First-principles data

1. Hg$_3$PO$_4$Br [P2$_1$3]: SevenNet-0+D3(BJ) (machine-learned potential) V/N 16.9 Å³ per atom
2. CoPt2Si6 [I4/mmm]: DFT-PBE V/N 15.1 Å³ per atom
3. ZnCdFe$_4$O$_8$ [F-43m]: MACE-MPA-0 (machine-learned potential) (remark: not the ground state) V/N 11.9 Å³ per atom
4. MnFe [Pm-3m], -1.5% uniaxial strain along [111]: MACE-MPA-0 (machine-learned potential) V/N 10.9 Å³ per atom
5. HfO2 [P42/nmc], at 10 GPa: DFT-PBEsol V/N 10.4 Å³ per atom; vs experiment: HfO2 (P21/c) at ambient pressure: volume = 11.53 Å³/atom (diffraction)
6. monoclinic WO$_3$ [P2$_1$/c], +1% uniaxial strain along [100]: PET-OMAD-S (machine-learned potential) V/N 14.0 Å³ per atom; vs experiment: unstrained WO3 (P21/c): volume = 13.24 Å³/atom (diffraction)
7. Si$_3$C [P3m1]: DFT-PBEsol V/N 14.5 Å³ per atom
8. 4H-SiC [P6$_3$mc], started as P63mc: DFT-PBE V/N 10.5 Å³ per atom; vs experiment: SiC (27-layer polytype, R3m): volume = 10.34 Å³/atom (diffraction)
9. ZrN [P6$_3$/mmc], -1.5% biaxial strain in the (11-20) plane: PET-MAD-S 1.6 (machine-learned potential) V/N 11.8 Å³ per atom; vs experiment: unstrained ZrN (Fm-3m): volume = 11.99 Å³/atom (diffraction)
10. Be$_4$TeO$_7$ [F-43m], -1.5% biaxial strain in the (111) plane: PET-OMAD-S (machine-learned potential) V/N 9.2 Å³ per atom; vs experiment: unstrained Be4TeO7 (F-43m): volume = 9.06 Å³/atom (diffraction)
11. CoNiGeSi [P21]: PET-OMat-S (machine-learned potential) V/N 11.9 Å³ per atom
12. PtInSn [P-4m2]: PET-OMat-S (machine-learned potential) V/N 22.9 Å³ per atom